First-principles data

| formula | symmetry | system | theory | remark | result | measured |
|---|---|---|---|---|---|---|
| orthorhombic BaAu2P4 | Fddd, No. 70 | -1% biaxial strain in the (010) plane | N12 | - | mean atomic volume 22 Å³/atom | unstrained BaAu2P4 (Fddd): volume 22.54 Å³/atom (293 K, diffraction) |
| tetragonal CdHg2Te3 | I-4m2, No. 119 | - | HSE | - | calculated E_g 0.4 eV | - |
| BaZnGa2Mg | I-4m2 | - | GGA-PBEsol | - | average DOS within approximately ±0.2 eV of the Fermi level 0.448 states/eV per atom; VRH shear modulus G 32.10 GPa; polycrystalline Young's modulus (Hill) 78.55 GPa; elastic modulus C11 90.64 GPa; elastic modulus C12 19.68 GPa; elastic modulus C13 32.06 GPa | - |
| trigonal LaY2LuO6 | P3m1, No. 156 | -1.5% biaxial strain in the (0001) plane | r²SCAN | - | ε_zz (z normal to the (0001) plane) 1.757 % | - |
| monoclinic PbHg2ZnSe4 | Pm, No. 6 | - | HSE | without LO-TO splitting | ω_max(Γ) 202 cm-1 | - |
| trigonal SrGeSeO6 | P312, No. 149 | - | GW (G₀W₀@r²SCAN) | - | calculated lowest direct bandgap 5.757 eV | - |
| orthorhombic ordered Cd0.5Mg0.5S0.5Te0.5 | Pmm2, No. 25 | - | GGA-PBEsol | - | mean atomic volume 28 Å³/atom | - |
| Co2NiAl3 | C2/m | - | HSE | - | lowest ω_opt(Γ) (< 0 if imaginary) 168.9 cm-1 | - |
| monoclinic Li2HgGeS2Se2 | C2, No. 5 | - | DFT-LDA | doubtful | hole effective mass (harmonic mean over directions) 0.427 m₀ | - |
| tetragonal AgCuIn2Se4 | I-4, No. 82 | +4.5% shear strain between [001] and [100] | r²SCAN | - | lowest ω_opt(Γ) (< 0 if imaginary) 38.86 cm-1 | - |
| tetragonal Au2CuSbSe4 | I-42m, No. 121 | at 0.5 GPa | HSE | - | calculated E_g 0.0 eV | - |
| monoclinic Ge7C | Cm, No. 8 | on the lattice of Si7C | SevenNet-0 (machine-learned potential) | - | lowest ω_opt(Γ) (< 0 if imaginary) 21.11 cm-1 | - |
| hexagonal gallium phosphide | - | at 1.5 GPa | RS-DDH | - | calculated E_g 2.1 eV | GaP (wurtzite, P63mc): band gap 2.13 eV (nanostructure, 4 K) |
| SrLaAg2Sb2 | P-3m1 | - | r²SCAN | - | E_form -0.9 eV/atom | - |
| rhombohedral ordered Cd0.8Zn0.2S0.8Se0.2 | R3m, No. 160 | - | GGA-PBEsol | - | m_e* 0.11 m₀ | - |
| trigonal LaYCu2Se4 | P-3m1, No. 164 | - | r²SCANh | - | calculated E_g 2.6 eV | - |